According to LAK, B2 MgAg (space group Pm-3m) has a volume per atom of 19.0 Å3/atom. Measurements on it find a volume of 16.85 Å³/atom (diffraction).